Calculated properties

At the r2SCAN meta-GGA level, AlMo4S8 (space group #216) (remark: the magnetic order is undecided) shows a maximum local magnetic moment of 0.18 μB, a magnetisation μ0M of 0.05 T and an energy by which FM order is favored over the best competing order of 1 meV per magnetic atom.
According to r2SCAN meta-GGA, pyrochlore Tl2Mn2O7 (remark: the magnetic order is undecided) has a maximum local magnetic moment of 2.56 μB, a magnetisation μ0M of 0.57 T and an energy by which FM order is favored over the best competing order of 5 meV per magnetic atom. As measured, it has an ordered moment of 2.91 μB (for Mn, neutron diffraction) and a saturation magnetisation of 0.4 T.
At the r²SCAN+rVV10 level, CoAl31Bi16P16 (space group #5) (remark: the magnetic order is undecided) shows a maximum local magnetic moment of 1.98 μB, a magnetisation μ0M of 0.01 T and an energy by which FM order is favored over the best competing order of 0.0 meV per magnetic atom.
At the r2SCAN meta-GGA level, Sc2Co3Si (space group P63/mmc) shows a maximum local magnetic moment of 1.44 μB, a magnetisation μ0M of 0.00 T, a magnitude of the spin polarization at the Fermi level of 0.00 % and an energy by which FM order is favored over the best competing order of -6 meV per magnetic atom.
At the PBE0 level, Pb8Ge7RuF48 (space group #2) (remark: the magnetic order is undecided) shows a maximum local magnetic moment of 1.20 μB and a magnetisation μ0M of 0.02 T.
At the r2SCAN meta-GGA level, Bi6OsO12 (space group R-3) shows a maximum local magnetic moment of 0.84 μB, a magnetisation μ0M of 0.00 T, a magnitude of the spin polarization at the Fermi level of 0.00 % and an energy by which FM order is favored over the best competing order of -16 meV per magnetic atom.
At the r2SCAN meta-GGA level, FeCo2 (space group #139) shows a maximum local magnetic moment of 2.99 μB, a magnetisation μ0M of 2.26 T, a magnitude of the spin polarization at the Fermi level of 58 % and an energy by which FM order is favored over the best competing order of 239 meV per magnetic atom.
According to r2SCAN meta-GGA, Er2FeGa8 (space group #123) (remark: 4f moments left out) has a maximum local magnetic moment of 2.00 μB, a magnetisation μ0M of 0.00 T, a magnitude of the spin polarization at the Fermi level of 0.00 % and an energy by which FM order is favored over the best competing order of -169 meV per magnetic atom.
At the r2SCAN meta-GGA level, MnN (space group #216) shows a maximum local magnetic moment of 2.84 μB, a magnetisation μ0M of 0.00 T, a magnitude of the spin polarization at the Fermi level of 0.00 % and an energy by which FM order is favored over the best competing order of -151 meV per magnetic atom. Measurements on MnN (θ, tetragonally distorted rocksalt, I4/mmm) find an ordered moment of 3.3 μB (for Mn, 298 K, neutron powder diffraction).
At the HSE06 hybrid DFT level, CuTi2O5 (space group C2/c) shows a maximum local magnetic moment of 0.76 μB, a magnetisation μ0M of 0.00 T and an energy by which FM order is favored over the best competing order of -7 meV per magnetic atom.
According to r2SCAN meta-GGA, Co3Os4 (space group #166) has a maximum local magnetic moment of 2.12 μB, a magnetisation μ0M of 0.00 T, a magnitude of the spin polarization at the Fermi level of 0.00 % and an energy by which FM order is favored over the best competing order of -5 meV per magnetic atom.
At the r²SCAN+rVV10 level, TiNbSe5 (space group P-1) shows a maximum local magnetic moment of 0.40 μB, a magnetisation μ0M of 0.00 T, a magnitude of the spin polarization at the Fermi level of 0.00 % and an energy by which FM order is favored over the best competing order of -12 meV per magnetic atom.
According to r²SCAN+U, antipovite (Cu5O2(PO4)2) has a maximum local magnetic moment of 0.70 μB, a magnetisation μ0M of 0.00 T and an energy by which FM order is favored over the best competing order of -16 meV per magnetic atom.
According to r2SCAN meta-GGA, Li18Ta17ReO36 (space group Amm2) (remark: the magnetic order is undecided) has a maximum local magnetic moment of 0.76 μB, a magnetisation μ0M of 0.03 T and an energy by which FM order is favored over the best competing order of 0.0 meV per magnetic atom.
According to r²SCAN+U, YSc7Cr8Te8O48 (space group #2) has a maximum local magnetic moment of 2.41 μB, a magnetisation μ0M of 0.00 T and an energy by which FM order is favored over the best competing order of -6 meV per magnetic atom.
At the r2SCAN meta-GGA level, Li6Ni9CoO20 (space group #12) shows a maximum local magnetic moment of 1.24 μB, a magnetisation μ0M of 0.18 T and a magnitude of the spin polarization at the Fermi level of 100 %.
At the r²SCAN+U level, Mn16SbO31 (space group #8) (remark: the magnetic order is undecided) shows a maximum local magnetic moment of 3.20 μB, a magnetisation μ0M of 1.29 T and a magnitude of the spin polarization at the Fermi level of 100 %.
At the r²SCAN+rVV10 level, Nb2Cr2C3 (space group #12) shows a maximum local magnetic moment of 1.17 μB, a magnetisation μ0M of 0.00 T, a magnitude of the spin polarization at the Fermi level of 0.00 % and an energy by which FM order is favored over the best competing order of -45 meV per magnetic atom.
At the r²SCAN+U level, Li2MnGeO4 (space group #31) shows a maximum local magnetic moment of 4.07 μB, a magnetisation μ0M of 0.00 T and an energy by which FM order is favored over the best competing order of -4 meV per magnetic atom.
According to r²SCAN+U, Cu2FeO4 (space group Imma) has a maximum local magnetic moment of 3.98 μB, a magnetisation μ0M of 0.00 T and an energy by which FM order is favored over the best competing order of -35 meV per magnetic atom.
At the r2SCAN meta-GGA level, Fe5Ni3 (space group #123) shows a maximum local magnetic moment of 2.95 μB, a magnetisation μ0M of 2.09 T, a magnitude of the spin polarization at the Fermi level of 65 % and an energy by which FM order is favored over the best competing order of 81 meV per magnetic atom. Experiment gives Fe0.625Ni0.375 (alloy) a saturation moment per atom of 1.914 μB (2 K, mean moment, mainly fcc).
According to r2SCAN meta-GGA, Cu3Au-type MnZn3 has a maximum local magnetic moment of 3.56 μB, a magnetisation μ0M of 0.00 T, a magnitude of the spin polarization at the Fermi level of 0.00 % and an energy by which FM order is favored over the best competing order of -39 meV per magnetic atom. In the lab, MnZn3 (α) shows an ordered moment of 2.5 μB (for Mn, neutron diffraction).
According to r²SCAN+rVV10, IrCd7In16Ge8As32 (space group #42) has a maximum local magnetic moment of 0.30 μB, a magnetisation μ0M of 0.00 T, a magnitude of the spin polarization at the Fermi level of 0.00 % and an energy by which FM order is favored over the best competing order of -14 meV per magnetic atom.
At the r2SCAN meta-GGA level, NpGa4 (space group #74) shows a maximum local magnetic moment of 3.65 μB, a magnetisation μ0M of 0.00 T, a magnitude of the spin polarization at the Fermi level of 0.00 % and an energy by which FM order is favored over the best competing order of -76 meV per magnetic atom.